Computed values

| Formula | Symmetry | Case | Functional | Remark | Result | lab value |
|---|---|---|---|---|---|---|
| Ga2AsSb | P3m1 | Se substituting for As (site 3 of 3), 1 in 9 | PET-OMAD-S (machine-learned potential) | - | ΔE_sub -0.14 eV | - |
| GaS | R-3m | C-for-Ga substitution, 7.14% C-doped | HSE06 | - | theoretical maximum gap around the Fermi energy 1.314 eV; theoretical occupied-unoccupied gap 0.581 eV; total spin magnetic moment of the cell 1 μB; largest on-site spin moment 0.172 μB | GaS (3-layer polytype, R-3m): band gap = 2.55 eV (film, room-temperature photoluminescence) |
| Ga2PAs | P3m1 | neutral Ga vacancy (site 5 of 6), 36-atom supercell, elemental reference states | PBEsol | - | defect formation enthalpy ΔH_f 4.16 eV | - |
| WSSe | P-3m1 | - | r2SCAN+D3(BJ) | - | electron effective mass m* 0.53 mₑ | - |
| alpha-MoGe2 | - | - | PBEsol | - | unit-cell parameter a 6.323 Å; lattice parameter b 3.435 Å; length of lattice vector c 8.550 Å | a = 6.343, b = 3.451, c = 8.582 Å (diffraction, on the paper's own axes) |
| MoSTe | Cm | nanosheet, 3-layer | HSE06@PBE | doubtful | valence band maximum below the vacuum level 4.94 eV | - |
| MoSi2C3 | P3m1 | - | SevenNet-0 (machine-learned potential) | - | enthalpy of formation -0.02 eV atom⁻¹ | - |
| CoNiSi2 | Pmc21 | (010) surface, 17.2 Å film | PBEsol | - | surface energy γ 3.32 J/m^2 | - |
| CdHgTe2 | P-4m2 | neutral Hg-on-Cd antisite, 32-atom cell, from the pure elements | PET-OMAD-S (machine-learned potential) | - | defect formation enthalpy ΔH_f 0.49 eV | - |
| polar orthorhombic HfO2 | Pca21 | (1 0 0) facet, 10.5 Å slab | HSE06@PBE | - | conduction band minimum below the vacuum level 2.34 eV | HfO2 (phase not stated): electron affinity = 2.7 eV |
| CdI2-type PtSe2 | - | - | LDA | - | density of states within about 0.2 eV of the Fermi energy 0.249 states/eV per atom | - |
| Ba3TaTi2O9 | Cmmm | neutral Ti vacancy, 30-atom host supercell | PBEsol | - | density of states within about 0.4 eV of the Fermi energy 0.359 states/eV per atom | - |